DFT results

We ran rigid-ion Morse (force field) on monoclinic MgZn₅O₆ [Cm, monoclinic] (biaxial ε_∥ = -1.6%, (001) plane) and found that its energy relative to the unstrained cell is 3.202 meV/atom and its mean in-plane stress, positive in tension is -2.774 GPa. We ran PBE on rhombohedral ZnHgSTe [R3m, rhombohedral] (remark: without LO-TO splitting) and found that its highest zone-center phonon is 274 cm-1. We ran r²SCAN on HfTiO4 [P21/m] and found that its volume is 18.5 Å³/atom. When rhombohedral IrAl₅ [R-3c, rhombohedral] (biaxial ε_∥ = +1.6%, (0001) plane) is calculated with PBEsol, the density of states within about 0.4 eV of the Fermi level is 0.444 states/eV per atom, the energy relative to the unstrained cell is 5.262 meV/atom and the mean in-plane stress, positive in tension is 3.398 GPa. When cubic PtTe [Fm-3m, cubic] is calculated with PBE+D3(BJ), the density of states within about 0.2 eV of the Fermi level is 0.519 states/eV per atom, the mean Fermi velocity is 11.37 10⁵ m/s and the energy relative to the R-3m structure is 115.1 meV/atom. We ran r²SCAN on GeSi7 [R3m] and found that its density is 2.733 g/cm³, its mean distance to the nearest neighbour is 2.360 Å, its lattice constant a is 3.867 Å, its lattice constant c is 37.88 Å and its mean distance from the Ge site to its 4 nearest neighbours is 2.385 Å. When cubic SrTiO₃ [Pm-3m, cubic] (Pm-3m starting model) is calculated with MACE-MPA-0 (machine-learned potential), the longitudinal speed of sound in a polycrystal is 8.003 km/s, the transverse speed of sound in a polycrystal is 4.668 km/s and the elastic Debye temperature is 668.4 K. Measurements on SrTiO3 (Pm-3m) find a longitudinal speed of sound of 8.029 km/s (perovskite, 298 K, Hill average of single-crystal elastic constants, ultrasonic pulse), a transverse speed of sound of 4.77 km/s (perovskite, isotropic aggregate) and a Debye temperature of 515 K (from heat capacity below 9 K, on a single crystal). We ran PET-OMAD-S+D3(BJ) (machine-learned potential) on Hg6S5Se [P-4m2] (remark: without LO-TO splitting) and found that its highest zone-center phonon is 276 cm-1. We ran SevenNet-l3i5 (machine-learned potential) on cubic Mg₃ZnS₄ [Pm-3m, cubic] and found that its volume is 17.7 Å³/atom. We ran SCAN on rhombohedral Ge₂Sn₃Si₃ [R3m, rhombohedral] and found that its density of states at the Fermi level is 0.022 states/eV per atom. We ran r²SCAN on Na3Ba2VO6 [Fddd] and found that its magnetic moment is 0.00 μB/atom. When rhombohedral HfSnO₄ [R-3m, rhombohedral] is calculated with PBEsol, the electron effective mass is 0.35 m_e. When Zr3Si3N8 [P-6] is calculated with RPBE (remark: doubtful: it includes the strain energy of another functional's geometry), the formation energy is -0.89 eV/atom. We ran HSE06 on tetragonal SrTiN₂ [P4/nmm, tetragonal] (under 5 GPa) and found that its calculated band gap is 1.81 eV. When SrTiN2 (P4/nmm) at ambient pressure is measured, the band gap is 1.63 eV (polycrystal, optical absorption edge). When monoclinic InGa₂Al₂P₅ [Cm, monoclinic] is calculated with PBE, the calculated smallest direct gap is 1.737 eV. When orthorhombic AuSn₈Sb [C222, orthorhombic] (biaxial ε_∥ = +2.25%, (001) plane) is calculated with r²SCAN, the longest distance from Au to its first shell of neighbours is 2.968 Å and the strain normal to the (001) plane is -2.233 %. We ran PBE+D3(BJ) on trigonal VSe₂ [P-3m1, trigonal] (remark: doubtful) and found that its magnetic moment is 0.11 μB/atom. We ran rev-vdW-DF2 on rhombohedral YCl [R-3m, rhombohedral] and found that its volume is 27.5 Å³/atom. We ran PBEsol on orthorhombic CoVO₄ [Cmmm, orthorhombic] (biaxial ε_∥ = -1%, (010) plane) and found that its volume is 8.8 Å³/atom. When α-Ga₂O₃ [R-3c, rhombohedral] (biaxial ε_∥ = +3%, (0001) plane) is calculated with WC, the calculated band gap is 2.11 eV. In the lab, unstrained Ga2O3 (α, corundum, R-3c) shows a band gap of 5.1 eV. When rhombohedral Ta₂Mo₂O₁₁ [R-3m, rhombohedral] (uniaxially strained by +1.5% along [11-20]) is calculated with LDA (remark: doubtful), the hole mass (harmonic mean over directions) is 2.176 m_e. We ran vdW-DF-cx on tetragonal MnIr₆Ni₅ [P4/mmm, tetragonal] and found that its density of states within about 0.4 eV of the Fermi level is 1.411 states/eV per atom, its spin polarisation near the Fermi level is 0.58 % and its largest spin moment on one atom is 0.833 μB. When monoclinic Ti₁₈Fe₅Sn₄ [Pm, monoclinic] is calculated with PBE, the formation energy is -0.27 eV/atom. We ran PET-OMat-S (machine-learned potential) on cubic CoAl₂O₄ [Fd-3m, cubic] (biaxial ε_∥ = +2.4%, (001) plane) and found that its volume is 10.0 Å³/atom.